Computed values

In experiments on Bi2O3 (P-421c), the volume is 16.88 Å³/atom (diffraction). When Bi2O3 (Pa-3) (no spin) is calculated with hybrid DFT (HSE06), the V/N is 19 A^3/atom.